Ag₃AuCu₂Ga₄ (space group Amm2) was studied in r2SCAN, where its volume equals 15.9 Å³ per atom.
Within PBEsol, Hf₄Ti₂OsRu (space group P4/mmm) is found to have a volume of 17.9 Å³ per atom.
Within r2SCAN, Co₃Zn₂Ge₂ (space group R3̄m) is found to have a volume of 12.6 Å³ per atom.
Within PBEsol, Ba2Pt6SiAs (space group R-3m) is found to have a volume of 20.8 Å³ per atom.
Within r2SCAN, La₂Y₂Sn₂O (space group I4/mmm) is found to have a volume of 27.0 Å³ per atom.
Na₄MgSi₂Se₆ (space group C2) was studied in SevenNet-l3i5 (machine-learned potential), where its volume equals 24.4 Å³ per atom.
Nb₂In (space group P2₁/m) was studied in MACE-MPA-0 (machine-learned potential), where its volume equals 19.4 Å³ per atom.
Within rev-vdW-DF2, TaNbAgF12 (space group P1) is found to have a volume of 14.6 Å³ per atom.
Within PBEsol, AuCu3-type UPb₃ (space group Pm3̄m) (remark: not the ground state) is found to have a volume of 26.6 Å³ per atom. In the lab, UPb3 (Pm-3m) shows a volume of 27.36 Å³/atom (diffraction).
Ac₄O₄BrCl₃ (space group I4mm) was studied in PBEsol, where its volume equals 21.2 Å³ per atom.
germanium selenide (space group R3̄m) was studied in LDA, where its volume equals 22.2 Å³ per atom. Experiment gives GeSe (Pnma) a volume of 22.91 Å³/atom (diffraction).
Within r2SCAN, PtAu₄Ag₄ (space group I4/mmm) is found to have a volume of 17.1 Å³ per atom.
CoNi₄Pd (space group P4/mmm) was studied in EAM (force field), where its volume equals 11.7 Å³ per atom.
SrPdGa₂ (space group R3̄m) was studied in r2SCAN, where its volume equals 22.6 Å³ per atom.
ordered CdTe₀.₇₅Se₀.₂₅ (space group Cm) was studied in PBEsol, where its volume equals 32.7 Å³ per atom.
Hf₃TaSe₄Te₄ (space group Cm) was studied in r2SCAN+D3(BJ), where its volume equals 27.2 Å³ per atom.